DFT results

## AlBO5Ti (space group Pnnm, no. 58)
r2SCAN+U results
theoretical density: 3.35 g/cc
energy above the convex hull of competing phases: 47 meV/atom

## I8Li7 (space group Cm, no. 8)
r2SCAN+D4 results
formation energy per atom: -1.26 eV per atom

## Ti5ReOs4 (space group R-3m)
GGA-PBEsol results
300 K nanowire resistivity for a square cross section 8 nm on a side: 21.2 μΩ·cm

## AlCrMoO6 (space group P4_2nm, no. 102)
r2SCAN+U results
magnetic moment: 0.00 μB/atom

## AgBiNa2 (space group Cmcm, no. 63)
r2SCAN+rVV10 results
theoretical density: 5.63 g/cc
energy above the convex hull of competing phases: 10 meV/atom
cohesive energy E_c: 2.33 eV per atom

## CuIn2S4 (space group Fd-3m)
phonons alone in r2SCAN, at 300 K results
electronic mean free path ℓ at T = 300 K calculated with r²SCAN: 6.8 nm

## AgNbO3 (space group C2/m)
r²SCAN results
atomic volume: 14.2 Å3/atom
lab value: AgNbO3 (Pbcm): volume = 12.15 Å³/atom (292 K, diffraction)

## CoNiBe2 (space group Fm-3m)
r2SCAN+rVV10 results
shear modulus: 147 GPa
elastic modulus: 359 GPa

## bismuth triborate (BiB3O6) (space group Pca2_1, no. 29), gap: G0W0
MPB, on r2SCAN with the gap of G0W0 from r2SCAN results
short-wavelength limit of anomalous group-velocity dispersion in a waveguide: 549 nm

## CaCo6O12 (space group C2/m)
r2SCAN+U results
atomic volume: 11.7 Å3/atom

## YSiS (space group P31m)
r²SCAN results
magnetic moment: 0.00 μB/atom

## Ni11O12 (space group C2/m, no. 12)
r2SCAN+U results
calculated E_g: 0.00 eV

## Ga3Nd3O12Sc2 garnet
r²SCAN results
formation energy per atom: -3.21 eV per atom

## Bi8F6Ti(100) (space group P4/nmm, no. 129)
r²SCAN results
remark: perhaps lowered by a distortion
specific surface energy: 0.13 J m-2

## PdPtS2 (space group Pmmm, no. 47)
r²SCAN results
atomic volume: 18.8 Å3/atom

## KRhTe2 (space group R-3m, no. 166)
r2SCANh results
calculated E_g: 1.11 eV

## Cs4GeSe4 (space group P-43n, no. 218)
HSE results
calculated smallest direct band-gap energy E_g,dir: 3.05 eV

## Y2Ir3Si (space group R-3m)
r2SCAN+rVV10 results
magnetic moment: 0.00 μB/atom

## AsNb6Sn (space group Pm-3, no. 200)
r2SCAN+rVV10 results
formation energy per atom: -0.34 eV per atom

## F3Nb2O3 (space group I2_13, no. 199)
GGA-PBEsol results
formation energy per atom: -2.93 eV per atom

## scandium niobate (ScNbO4) (space group P2_1, no. 4)
HSE results
formation energy per atom: -3.19 eV per atom

## InPSe2Zn2 (space group Imm2, no. 44), temperature: 300
r2SCAN+rVV10 results
κ_L along c at 300 K (r2SCAN-BTE): 11.57 W m⁻¹ K⁻¹

## AgCuP4 (space group P-1, no. 2)
r²SCAN results
formation energy per atom: -0.10 eV per atom

## Be7Pd4Si (space group P-3m1, no. 164), spin-orbit: if heavy
r2SCAN with the coupling to phonons results
Sommerfeld constant from r2SCAN with any spin-orbit coupling correction included: 11.66 mJ/(mol K²)

## germanium disulfide (GeS2) (space group I-42d, no. 122)
HSE results
magnetic moment: 0.00 μB/atom

## MoNbO4 (space group P-42_1m, no. 113)
r2SCAN+U results
shear modulus: 80 GPa
elastic modulus: 214 GPa

## CuF6Pt (space group P-1, no. 2)
r2SCAN+U results
atomic volume: 12.1 Å3/atom

## Ag3InO6 (space group C2/m, no. 12)
r²SCAN results
compression modulus: 112 GPa

## MoO5Zr (space group P4/nmm, no. 129)
r2SCAN+rVV10 results
remark: without LO-TO splitting
maximum zone-center phonon frequency (no LO-TO splitting): 1025 cm⁻¹

## CaCu2Ga(011) (space group Pnma, no. 62)
r²SCAN results
specific surface energy: 1.05 J m-2

## Si7Ti9 (space group I-42m, no. 121)
GGA-PBEsol results
compression modulus: 154 GPa

## Ir4Ge5Te3 (space group P1)
r2SCAN+rVV10 results
magnetic moment: 0.00 μB/atom